First-principles data

According to MACE-MPA-0 (machine-learned potential), orthorhombic Rh5Ga2As (Pbam, orthorhombic) (under biaxial strain of +0.5% in the (100) plane) has a total energy per atom referenced to zero strain of 0.575 meV/atom and a mean in-plane normal stress in the tension-positive convention of 1.268 GPa.
At the LDA level, monoclinic ordered Ge0.625Si0.375 (Cm, monoclinic) (under biaxial strain of +2% in the (001) plane) shows a total energy per atom referenced to zero strain of 8.519 meV/atom and a mean in-plane normal stress in the tension-positive convention of 3.098 GPa.
At the GGA-PBE level, rhombohedral ordered HgSe0.5Te0.5 (R3m, rhombohedral) (+2% axial strain in the [0001] direction) shows a mean transverse strain ε_trans of -0.564 %.
According to r²SCAN, trigonal ordered Cd0.5Hg0.5S (P3m1, trigonal) has a cell volume per atom of 25.8 A^3/atom.
According to rev-vdW-DF2, a 2D form of AlN (biaxial strain ε_∥ = -0.8%) has a minimum optical phonon frequency ω_min at the Γ point (imaginary modes negative) of 414.1 cm^-1.
According to GFN1-xTB (tight binding), monoclinic WMo3S2Se6 (Cm, monoclinic) (under biaxial strain of -4.5% in the (100) plane) (remark: doubtful: it relaxed to a cell whose proportions differ from the given one's by over 8%) has a m_e* of 0.62 m0.
According to r²SCAN, trigonal Hf3Nb3C4 (P3m1, trigonal) has a lattice constant a of 3.232 Å, a unit-cell edge length c of 15.75 Å, a calculated density of 10.05 g/cm3, a mean distance to the closest neighbouring atom of 2.203 Å, a minimum distance from C to its nearest neighbors of 2.146 Å and a longest C bond length in the first coordination shell of 2.338 Å.
At the PBE+D3(BJ) level, a sheet of Cd2ZnCl6 (on the lattice of Mg2ZnCl6) shows an electron affinity χ of 3.36 eV.
When CaPtO3 (Cmcm) at ambient pressure is measured, the volume is 11.40 Å³/atom (diffraction). According to GGA-PBE, CaPtO3 (Cmcm) (at 4 GPa) has a cell volume per atom of 11.5 A^3/atom.
At the LDA level, monoclinic MoNb7N8 (P2/m, monoclinic) shows a cell volume per atom of 10.3 A^3/atom.
According to GGA-PBE, rhombohedral CsBiO2 (R-3m, rhombohedral) has an E_f of -1.19 eV atom⁻¹.
Measurements on LuTaO4 (P2/c) find a volume of 11.92 Å³/atom (diffraction). At the PET-MAD-S 1.6 (machine-learned potential) level, tetragonal LuTaO4 (P-4m2, tetragonal) shows a cell volume per atom of 11.0 A^3/atom.
According to GGA-PBE, α-Zr (P63/mmc, hexagonal) ((10-10)-plane biaxial strain: +3%, cell clamped out of plane) has a minimum optical phonon frequency ω_min at the Γ point (imaginary modes negative) of 74.73 cm^-1.
According to GGA-PBE, InAlN2 (P3m1) has a cell volume per atom of 13.3 A^3/atom.
At the GGA-PBEsol level, Cr3WSb4 (P2/m) shows a lattice constant a of 5.656 Å, a lattice constant b of 3.947 Å, a unit-cell edge length c of 7.052 Å, a calculated density of 8.722 g/cm3, a mean distance to the closest neighbouring atom of 2.688 Å and an interaxial angle β in the conventional cell of 90.08 degrees.
According to GGA-PBE, HfZrMn4 (P63mc) (no spin) has a cell volume per atom of 14.0 A^3/atom.
At the EAM (force field) level, rhombohedral CoNiAl2 (R3m, rhombohedral) (remark: doubtful: it relaxed to a cell whose proportions differ from the given one's by over 8%; without LO-TO splitting) shows a highest phonon wavenumber at q = 0 (without LO–TO splitting) of 313 cm^-1.
At the LDA level, TiAl3-type Pd3In (I4/mmm, tetragonal) (initialized in form 2 of I4/mmm) shows an electronic DOS in a window of about ±0.2 eV centered on the Fermi energy of 0.419 states/eV per atom and an average v_F of 6.283 10⁵ m/s.
According to SevenNet-0 (machine-learned potential), tetragonal RuNi (P4/mmm, tetragonal) has an E_f of 0.14 eV atom⁻¹.
At the HSE level, rhombohedral Ga5AlN6 (R3, rhombohedral) shows a calculated energy band gap of 3.59 eV.
According to TPSS, tetragonal Ni4BC (I422, tetragonal) has an electronic DOS in a window of about ±0.2 eV centered on the Fermi energy of 0.534 states/eV per atom.
At the vdW-DF level, rhombohedral ScAlO3 (R32, rhombohedral) (remark: doubtful) shows a harmonic mean of the directional hole effective masses of 1.797 m0.
At the r²SCAN level, orthorhombic Hf2ZrTiO8 (C222, orthorhombic) (under biaxial strain of +1% in the (001) plane) (remark: without LO-TO splitting) shows a highest phonon wavenumber at q = 0 (without LO–TO splitting) of 830 cm^-1.
At the r2SCAN+rVV10 level, monoclinic PdMoTe4 (P2/m, monoclinic) (lattice fixed to that of PtMoTe4) shows a calculated energy band gap of 0.00 eV.